Calculated properties

compound; symmetry; case; functional; remark; result; observed
HfNbTaTiC4; P-1; -2.4% biaxial strain in the (100) plane, other dimensions held; HSE12; -; density of states within about 0.4 eV of the Fermi level 0.207 states/eV per atom; -
W2Rh2CoAl5; P1; Cm order; HSE06 hybrid DFT; -; density of states within about 0.4 eV of the Fermi level 0.297 states/eV per atom; -
tetragonal Bi3 Ca7 O2; I4/mmm; (001) plane strained biaxially by +0.8%; r2SCAN meta-GGA; -; "density of states within about 0.4 eV of the Fermi level 0.403 states/eV per atom; energy relative to the unstrained cell 0.723 meV/atom; mean in-plane stress, positive in tension 0.553 GPa"; -
tetragonal Ag8 Bi1 Ca2 Sb1; P4̄m2; -; SG4; -; density of states within about 0.4 eV of the Fermi level 0.341 states/eV per atom; -
orthorhombic Co2 Fe1 Mn3 Ni6; Pmm2; using the Mn₃FePt₂Ni₆ cell parameters; DFT (PBEsol); -; "density of states within about 0.4 eV of the Fermi level 1.220 states/eV per atom; spin polarisation near the Fermi level -8.05 %; largest spin moment on one atom 3.201 μB"; -
rhombohedral Ba4 O12 Ru2 Ta1 Zr1; R3̄m; (0001) plane strained biaxially by -1%; DFT (PBEsol); doubtful: the average over energy may be far from the value at the Fermi level itself, and can even change the other way; "density of states within about 0.4 eV of the Fermi level 0.301 states/eV per atom; spin polarisation near the Fermi level -60.96 %"; -
TaRuW2Mo2; I4/mmm; -; vdW-DF-cx; -; density of states within about 0.4 eV of the Fermi level 0.992 states/eV per atom; -
orthorhombic Co1 Pd5 Pt6; Cmmm; using the CoPt₆Ni₅ cell parameters; r2SCAN meta-GGA; -; "density of states within about 0.4 eV of the Fermi level 1.101 states/eV per atom; spin polarisation near the Fermi level -11.92 %; largest spin moment on one atom 2.122 μB"; -
orthorhombic Hf2 Ni4 Si4 Zr1; Immm; uniaxial strain ∥ [001]: +1%; r2SCAN meta-GGA; -; "density of states within about 0.4 eV of the Fermi level 0.352 states/eV per atom; energy relative to the unstrained cell 1.498 meV/atom; uniaxial stress, positive in tension 3.163 GPa"; -
rhombohedral Co1 Pd3 Pt3; R3m; antiferromagnetic order between adjacent (0001) planes; DFT (PBEsol); -; "density of states within about 0.4 eV of the Fermi level 1.402 states/eV per atom; largest spin moment on one atom 1.997 μB"; -
monoclinic Re1 Ta4 Te10; Cm; -; HSE06 hybrid DFT; -; density of states within about 0.4 eV of the Fermi level 0.347 states/eV per atom; -
trigonal Ag3 Hf1 Rh8; P3m1; -; HSE06 hybrid DFT; -; density of states within about 0.4 eV of the Fermi level 0.552 states/eV per atom; -
orthorhombic nickel monoaluminide (NiAl); Pmmn; -; optB88-vdW; -; density of states within about 0.4 eV of the Fermi level 0.446 states/eV per atom; -
Fe3B; Pnma; +1% uniaxial strain along [001]; HSE06 hybrid DFT; -; "density of states within about 0.4 eV of the Fermi level 0.317 states/eV per atom; spin polarisation near the Fermi level -28.83 %; largest spin moment on one atom 3.058 μB"; -
Ga3B5N5P3; P3m1; -; rev-vdW-DF2; -; density of states within about 0.4 eV of the Fermi level 0.281 states/eV per atom; -
cubic Ru13 Sn3; Pm3̄m; using the Fe₁₃Sn₃ cell parameters; OFR2; -; "density of states within about 0.4 eV of the Fermi level 1.275 states/eV per atom; spin polarisation near the Fermi level -3.54 %; largest spin moment on one atom 1.055 μB"; -
NbAs6O12; R-3; -; vdW-DF2; -; density of states within about 0.4 eV of the Fermi level 0.286 states/eV per atom; -
monoclinic N3 O10 Sn2; Cm; -; DFT-LDA; -; density of states within about 0.4 eV of the Fermi level 0.245 states/eV per atom; -
Cd5Al2; C2/c; -; MGGAC; doubtful; density of states within about 0.4 eV of the Fermi level 0.343 states/eV per atom; -
triclinic Co2 Hf1 Sc2 Zr2; P1; uniaxial strain ∥ [100]: +2%; DFT-LDA; doubtful: the average over energy may be far from the value at the Fermi level itself, and can even change the other way; density of states within about 0.4 eV of the Fermi level 1.169 states/eV per atom; -
pyrochlore Lu₂V₂O₇; -; at a pressure of 2 GPa; vdW-DF2; -; "density of states within about 0.4 eV of the Fermi level 0.397 states/eV per atom; spin polarisation near the Fermi level 93.28 %; largest spin moment on one atom 0.964 μB"; Lu2V2O7 (Fd-3m) at ambient pressure: ordered moment = 0.97 μB (powder, for V, 5 K, SQUID saturation moment per V)
trigonal Cu7 Ni2 Sn3; P3m1; -; DFT-LDA; -; density of states within about 0.4 eV of the Fermi level 0.321 states/eV per atom; -
hexagonal Co3 Fe1 Sc2; P6₃/mmc; -; r2SCAN meta-GGA; -; "density of states within about 0.4 eV of the Fermi level 0.792 states/eV per atom; spin polarisation near the Fermi level -45.13 %; largest spin moment on one atom 2.751 μB"; -
trigonal Fe1 Nb2 O9 Sr3; P3̄m1; -; r2SCAN+rVV10; -; "density of states within about 0.4 eV of the Fermi level 0.157 states/eV per atom; spin polarisation near the Fermi level -96.00 %; largest spin moment on one atom 3.780 μB"; -